Calculated properties

GGA-PBEsol predicts that cristobalite-like GeSe₂ (space group I4̄2d) has a cell length a of 5.793 Å, a unit-cell parameter c of 9.606 Å, a D_calc of 4.751 g/cm^3 and a ⟨dNN⟩ of 2.377 Å. As measured, it has a = 5.731, c = 9.691 Å (powder X-ray diffraction). As measured, GeSe2 (orthorhombic) has a density of 4.345 g/cm³.
r²SCAN predicts that Ir₂CS (space group P6₃/mmc) has a lowest ω_opt(Γ) (< 0 if imaginary) of -327.1 cm-1.
GW (G0W0 from PBEsol) predicts that rock-salt PbSe (space group Fm-3m) (+2.4% uniaxial strain along [001]) has a theoretical direct band gap of 0.643 eV. Measurements on unstrained PbSe (rocksalt, Fm-3m) find a smallest direct gap of 0.29 eV (300 K, direct).
PET-OMAD-S (machine-learned potential) predicts that In3GaSb4 (space group P-43m) has a shear modulus (VRH average) of 21.33 GPa, a Young's modulus (Voigt–Reuss–Hill average) of 54.79 GPa, an elastic stiffness constant C11 of 60.98 GPa, an elastic stiffness constant C12 of 32.98 GPa, an elastic stiffness constant C44 of 28.30 GPa and a ν_VRH of 0.284.
LDA predicts that HfZrCN (space group P4/mmm) has a theoretical Eg of 0.00 eV.
GGA-PBEsol gives NaNbS2 (space group P63/mmc) (-1% uniaxial strain along [0001]) a V/N of 17.4 Å3/atom. When unstrained NaNbS2 (P63/mmc) is measured, the volume is 17.81 Å³/atom (diffraction).
r²SCAN gives bct Sn (space group I4/mmm) a V/N of 27.1 Å3/atom. When it is measured, the volume is 29.51 Å³/atom (diffraction).
r²SCAN predicts that HfMoN₂ (space group P6̄m2) has a lowest ω_opt(Γ) (< 0 if imaginary) of 97.92 cm-1.
r2SCAN+D3(BJ) predicts that rock salt NaBr (space group Fm3̄m) (-1% axial strain in the [001] direction) has a ΔE vs. the undeformed cell of 0.460 meV per atom and a uniaxial tensile stress (negative in compression) of -0.552 GPa.
GGA-PBEsol predicts that SrSi₂ (space group P3̄m1) has a density of states within about 0.2 eV of the Fermi energy of 0.236 states/eV per atom, a mean Fermi velocity ⟨vF⟩ of 6.206 10⁵ m/s, a shear modulus (VRH average) of 35.71 GPa, a Young's modulus (Voigt–Reuss–Hill average) of 89.20 GPa, an elastic stiffness constant C11 of 132.8 GPa and an elastic stiffness constant C12 of 49.78 GPa.
SevenNet-l3i5 (machine-learned potential) predicts that ZrSiC₂ (space group R3m) (+0.75% axial strain in the [0001] direction) has a V/N of 14.0 Å3/atom.
r²SCAN gives Ti₂CGe MAX phase (space group P6₃/mmc) ((0001) biaxial strain, ε = +1%) a V/N of 13.5 Å3/atom.